Mn2N (P63/mmc), +1.2% biaxial strain in the (0001) plane / DFT (PBEsol) / lowest optical phonon at the zone centre (negative if imaginary) 168.2 cm⁻¹
ordered Ba$_{0.5}$Sr$_{0.5}$F (R$\bar{3}$m), +1.5% biaxial strain in the (0001) plane / PET-MAD-S 1.6 (machine-learned potential) (remark: without LO-TO splitting) / top optical phonon 278 cm-1
Sr$_4$CdO$_5$ (I4/mmm) / DFT (PBEsol) (remark: without LO-TO splitting) / top optical phonon 516 cm-1
Mo$_3$Al (Cmcm) / EAM (force field) / bulk modulus 172 GPa
K2Li4LaAcAs4 (C2/m, monoclinic) / DFT (r2SCAN) / shortest distance from La to its first shell of neighbours 3.170 Å / longest distance from La to its first shell of neighbours 3.404 Å
Li$_3$TeH (Pm$\bar{3}$m) / DFT (PBEsol) / static permittivity 16
ZrPt$_2$S$_2$Se$_4$ (P3m1), +1.5% shear strain between [11-20] and [1-100] / r2SCAN+D3(BJ) / lowest optical phonon at the zone centre (negative if imaginary) 24.75 cm⁻¹
Ti$_6$PtAu (Pm$\bar{3}$), on the lattice of Ti6PtIn / DFT (r2SCAN) / electron-phonon coupling constant λ 0.504 / electrons' mean free path at 300 K 2.473 nm
Ga$_3$AlP$_2$Sb$_2$ (P3m1) / DFT (PBEsol) / density of states within about 0.2 eV of the Fermi level 0.070 states/eV per atom
Na$_3$AsS$_4$ (Pmn2$_1$) / DFT (PBEsol) / static permittivity 6
LaBiSc2O6 (R3, rhombohedral) / SevenNet-l3i5 (machine-learned potential) / shear modulus (Hill average) 58.08 GPa / Young's modulus (Hill average) 148.9 GPa / elastic constant C11 231.8 GPa / elastic constant C12 111.3 GPa / elastic constant C13 65.27 GPa / elastic constant C33 135.8 GPa
Mg$_4$LaY (F$\bar{4}$3m) / PET-MAD-S 1.6 (machine-learned potential) (remark: without LO-TO splitting) / top optical phonon 315 cm-1
ordered Si$_{0.5}$Ge$_{0.5}$S$_2$ (I4$_1$/a) / rVV10 / calculated band gap 0.8 eV
InAl5N6 (R3) / DFT (r2SCAN) / density 4.141 g/cm³ / mean distance to the nearest neighbour 1.908 Å / lattice constant a 5.503 Å / lattice constant c 15.31 Å / mean distance from the N site to its 4 nearest neighbours 1.939 Å
Zn6In2N (Fm-3m) / HISS / lowest optical phonon at the zone centre (negative if imaginary) 56.83 cm⁻¹
Zr$_3$GeO$_8$ (Pmmm) / hybrid DFT (HSE06) / calculated band gap 3.1 eV
Ca$_4$Au$_4$AsP$_3$ (Imm2) / DFT (r2SCAN) / volume 21 Å³/atom
L12 PtCu$_3$, +1% uniaxial strain along [110] / DFT (r2SCAN) / density 12.78 g/cm³ / mean distance to the nearest neighbour 2.602 Å / shortest distance from Cu to its first shell of neighbours 2.602 Å / longest distance from Cu to its first shell of neighbours 2.631 Å / mean transverse strain -0.345 %
AgSi (P21/m) / DFT (r2SCAN) / density of states within about 0.2 eV of the Fermi level 0.231 states/eV per atom / mean Fermi velocity 9.406 10⁵ m/s / Drude plasma energy (mean over directions) 5.757 eV / resistivity times mean free path, ρλ (mean over directions) 15.22 10⁻¹⁶ Ω m²
Zr$_2$Cu$_4$ZnAl (P$\bar{3}$m1) / DFT (r2SCAN) / resistivity from phonons at 300 K (in the basal plane) 22.69 μΩ cm / resistivity from phonons at 300 K (along c) 71.32 μΩ cm / electron-phonon coupling constant λ 0.215 / electrons' mean free path at 300 K 8.006 nm
SrTlO$_6$I (P312) / SevenNet-0+D3(BJ) (machine-learned potential) / energy of formation -1.3 eV/atom
MgCd3SeTe3 (Pmm2), +2% uniaxial strain along [010] / PBE0-1/3 / calculated band gap 2.9 eV
BaMg$_2$P$_2$ (I4/mmm) / hybrid DFT (HSE06) / calculated band gap 1.3 eV
Cd2MgSeTe2 (Cm) / DFT (r2SCAN) / hole mass (harmonic mean over directions) 0.322 m_e
Nb1 Ru2 Ta2 W1 (#65), uniaxial [001] strain of +3% / hybrid DFT (HSE06) / lowest optical phonon at the zone centre (negative if imaginary) 98.30 cm⁻¹
V2MoPd (P4/mmm) / DFT (r2SCAN) / density of states within about 0.2 eV of the Fermi level 1.126 states/eV per atom / mean Fermi velocity 2.882 10⁵ m/s / Drude plasma energy (mean over directions) 4.694 eV / Drude plasma energy (in the basal plane) 4.636 eV / Drude plasma energy (along c) 4.809 eV / resistivity times mean free path, ρλ (mean over directions) 7.656 10⁻¹⁶ Ω m²
ordered PbSe$_{0.75}$Te$_{0.25}$ (R$\bar{3}$m) / hybrid DFT (HSE06) / volume 31 Å³/atom
wurtzite CdTe (P63mc) / HSEsol / volume 34 Å³/atom; vs expt.: CdTe (F-43m): volume = 34.01 Å³/atom (diffraction)
wurtzite MgSe, +1.5% biaxial strain in the (11-20) plane, other dimensions held / DFT (r2SCAN) / static permittivity 7
MgCd$_4$Te$_2$S$_3$ (Cm) / DFT (PBEsol) (remark: doubtful) / mean electronic relative permittivity 6.910 / long-wavelength refractive index (mean over directions) 2.629
RuPSe (P21/c) / DFT (r2SCAN) / volume 16 Å³/atom
BaBi$_2$O$_4$ (C2/m), -1.2% biaxial strain in the (100) plane / PET-OMAD-S+D3(BJ) (machine-learned potential) (remark: without LO-TO splitting) / top optical phonon 629 cm-1